DFT results

optB88-vdW run on Re2P [Pnma] finished: bulk modulus = 289 GPa; vs lab value: bulk modulus 304 GPa (powder)
HSEsol run on Th3N4 [R-3m] finished: average volume per atom = 16.5 Å³ per atom; vs lab value: volume 16.96 Å³/atom (diffraction)
r2SCAN meta-GGA run on YbAs [Fm-3m] finished: average volume per atom = 24.1 Å³ per atom; vs lab value: volume 23.12 Å³/atom (diffraction)
HSE06 hybrid DFT run on LaVI5O16 [No. 14], on the r2SCAN structure finished: calculated band gap Eg = 3.62 eV
r²SCAN0 run on L12 FePt3 [Pm-3m] finished: net spin moment = 1.36 Bohr magnetons per atom; vs lab value: Fe0.25Pt0.75 (alloy, Fm-3m): saturation moment per atom 0.94 μB (4.2 K, magnetization)
GGA-PBE run on Cr3C2 [Pnma] finished: elastic stiffness coefficient c33 = 494 GPa, elastic stiffness coefficient c44 = 235 GPa, elastic stiffness coefficient c66 = 242 GPa
r²SCAN+D4 run on cubic BAs [F-43m] finished: maximum Gamma-point phonon wavenumber with the LO-TO correction = 708 1/cm, wavenumber of the LO mode at the zone centre = 708 1/cm; vs lab value: zone-centre LO phonon 714 cm⁻¹ (zinc blende, Raman scattering)
optB86b-vdW run on Th3Si2 [No. 127] finished: unit-cell parameter a = 7.819 Å, lattice parameter c = 4.136 Å; vs lab value: a = 7.841, c = 4.166 Å (tetragonal)